Ag6InAl (P4/mmm) | r²SCAN | lattice parameter a 4.097 Å | lattice parameter c 8.332 Å
BaCaFeN2 (C2/m) | PBEsol (remark: not the ground state) | wavenumber of the lowest-lying optical phonon at the Brillouin zone centre (negative if imaginary) 75.14 cm-1
RhCu4Zn5 (P4/mmm) | HSE06 | N(E) within ~0.2 eV of EF 0.223 states/eV per atom
ScBi2InO6 (R3) | LDA (remark: doubtful: it includes the strain energy of another functional's geometry) | formation enthalpy -2.0 eV per atom
TlCrVI6(11-20) surface (P312), 7.1 Å thick | TASK | net spin moment 0.7 μB/atom
Sr2ZrTiO6 (C2/m), neutral Sr vacancy, 30-atom cell | r²SCAN | mean outward displacement of first-shell atoms from the defect site 0.228 Å | max. displacement of host atoms 0.265 Å
Hg3TeSe2 (Cmc21) | PET-OMAD-S (machine-learned potential) | formation enthalpy -0.2 eV per atom
SrRuRhSi2(100) surface (I-4m2), 8.3 Å thick | LDA (remark: doubtful: it includes the strain energy of another functional's geometry) | specific surface energy 2.0 J/m²
Hf2ZrC2N(10-10) surface (P-3m1), 5.6 Å thick | TASK | E_vac − EF 4.1 eV
Ti6PdSb (Pm-3) | PBEsol+DMFT | maximum dynamically screened moment of a d shell in the paramagnetic state 0.173 μ_B | maximum equal-time d-shell moment 1.679 μ_B | quasi-particle mass in units of the bare band mass 1.213
L12 TmAl3 | r²SCAN | atomic volume 19 Å^3/atom
hexagonal InGaO3 (P63/mmc), Na-for-In substitution, substituted fraction x = 1/6 | PBEsol | lattice parameter a 3.340 Å | lattice parameter c 12.05 Å | average distance from the dopant site to its 6 nearest neighbors 2.366 Å | per-atom volume change ΔV/V0 0.777 %
SrLaAuGe (F-43m), Al-for-Ge substitution, substituted fraction x = 1/8 | HSE06 | N(E) within ~0.4 eV of EF 0.225 states/eV per atom
Zr5MnSb2(101) surface (I4/mcm), 12.2 Å thick | PBEsol | N(E) within ~0.2 eV of EF 1.044 states/eV per atom | spin polarisation near the Fermi level 7.75 % | largest local spin magnetic moment μ_spin 1.568 μ_B
ScGaAl8N10 (C2/m) | HSE06 (remark: doubtful) | average electron effective mass 0.63 m_e
CaIrO3 (R-3), (0001) surface, 19.4 Å film | MACE-MPA-0 (machine-learned potential) | specific surface energy 0.6 J/m²
Pb4SnSeTe4 (R-3m) | vdW-DF3-opt2 | computed band-gap energy 0.5 eV
PdAl2 (Fm-3m), Mn-for-Pd substitution, substituted fraction x = 1/16 | r²SCAN (remark: doubtful) | N(E) within ~0.4 eV of EF 0.346 states/eV per atom | total spin moment ms of the cell 3.617 μ_B
Ca3Zn2Cd2 (Immm) | r2SCAN+D4 (remark: doubtful: it includes the strain energy of another functional's geometry) | formation enthalpy -0.3 eV per atom
Zr2NiSi2 (C2/m) | PET-OMat-S (machine-learned potential) (remark: without LO-TO splitting) | ω_max(Γ) 415 cm-1
Sc3PdGaSn (I4/mmm) | PBEsol | B0 86 GPa
Ga2AlB5N8 (Pm), neutral Li interstitial defect, vs. pure elements, 32 atoms/cell | HSE06 (remark: doubtful: it includes the strain energy of another functional's geometry) | formation enthalpy 3.3 eV
AgAs2 (P21/c), Au-for-Ag substitution, substituted fraction x = 1/8 | r2SCAN-L (remark: doubtful: it includes the strain energy of another functional's geometry) | substitution energy 0.1 eV
Hf2PdNi9 (P4/mmm), neutral Pd monovacancy, calculated in a cell of 48 atoms | PBEsol (remark: doubtful) | total spin moment ms of the cell 6.125 μ_B
Zn3Mo2O9 (P21/m), Bi-for-Mo substitution (site 2 of 2), substituted fraction x = 1/4 | vdW-DF2 (remark: doubtful) | computed widest DOS gap near the Fermi level EF 1.343 eV
CaFeIrP2 (I-4m2) | r²SCAN | N(E) within ~0.2 eV of EF 0.316 states/eV per atom
Al2Se2Te (I41md) | PBEsol | formation enthalpy -0.7 eV per atom
Pt2Pd2Sn (C2/m), (110) surface, 10.2 Å film | rev-vdW-DF2 | E_vac − EF 5.1 eV
scheelite-type YVO4 (I41/a), Ge substituting for V, 25% Ge | PBEsol | computed widest DOS gap near the Fermi level EF 2.655 eV | computed gap between the highest occupied and lowest unoccupied levels 0.000 eV; vs measured: YVO4 (I41/amd): optical gap = 3.78 eV (at an unstated temperature, by optical absorption, on a single crystal)
Ca4Pt2Pd (R-3m) | SevenNet-0 (machine-learned potential) | elastic constant C44 26.24 GPa | νH 0.313 | polycrystalline longitudinal sound velocity 3.726 km s⁻¹ | polycrystalline transverse sound velocity 1.943 km s⁻¹ | Debye temperature from elastic constants 222.1 K
PdNi5 (P-62m), (10-10) surface, 7.5 Å film | LDA | N(E) within ~0.2 eV of EF 1.787 states/eV per atom | spin polarisation near the Fermi level -82.64 % | largest local spin magnetic moment μ_spin 0.828 μ_B
Cu2GeSSe2 (Cmc21) | PET-OMat-S (machine-learned potential) | wavenumber of the lowest-lying optical phonon at the Brillouin zone centre (negative if imaginary) 48.32 cm-1